Computed values

Q: What does r2SCAN+rVV10 give for rhombohedral thorium(IV) nitride in R-3m?
A: The average volume per atom is 16.8 Å3/atom.
Measurements on it find a volume of 16.96 Å³/atom (diffraction).

Task: estimate the r2SCAN result for monoclinic Zr2NbC in C2/m.
Answer: average volume per atom 17.4 Å3/atom

Task: estimate the r2SCAN result for ε-zinc hydroxide.
Answer: average volume per atom 10.5 Å3/atom
In the lab, it shows a volume of 10.69 Å³/atom (diffraction).

Task: estimate the r2SCANh result for titanium dioxide(B) in C2/m.
Answer: average volume per atom 11.8 Å3/atom
Experiment gives TiO2 (P42/mnm) a volume of 10.41 Å³/atom (diffraction).

Task: estimate the HSE06 result for orthorhombic Th3OsTe2 in Pnma.
Answer: average volume per atom 30.6 Å3/atom

Task: estimate the HSE06 result for CuAl2PSe2 in I-4m2.
Answer: average volume per atom 21.4 Å3/atom

Task: estimate the HSE06 result for orthorhombic zinc metasilicate in Cmme.
Answer: average volume per atom 14.0 Å3/atom
In the lab, ZnSiO3 (C2/c) shows a volume of 11.05 Å³/atom (diffraction).

Q: What does r2SCAN give for Cd2InMo3Se8 in R-3m?
A: The average volume per atom is 24.9 Å3/atom.

Q: What does r2SCAN give for tetragonal TiCuAl2 in P4/mmm?
A: The average volume per atom is 14.4 Å3/atom.

Task: estimate the r2SCAN result for cubic iridium monosilicide in P2_13.
Answer: average volume per atom 13.2 Å3/atom
In the lab, IrSi (Pnma) shows a volume of 13.99 Å³/atom (diffraction).

Task: estimate the PBEsol result for hexagonal Cr4ZnGaC2 in P-6m2.
Answer: average volume per atom 10.7 Å3/atom

Q: What does r2SCAN give for Y3Mg2Pd3 in P63/mcm?
A: The average volume per atom is 21.7 Å3/atom.

Q: What does r2SCAN give for tetragonal trivanadium silicide in P4_2/n?
A: The average volume per atom is 13.3 Å3/atom.
As measured, V3Si (Pm-3n) has a volume of 13.30 Å³/atom (diffraction).

Task: estimate the r2SCAN+rVV10 result for triclinic Y4In4O11 in P1.
Answer: average volume per atom 13.3 Å3/atom

Task: estimate the r2SCAN result for monoclinic ZrTa3N6 in P2_1/m.
Answer: average volume per atom 11.0 Å3/atom

Task: estimate the r2SCAN result for tetragonal distrontium rhodate in I4/mmm.
Answer: average volume per atom 13.7 Å3/atom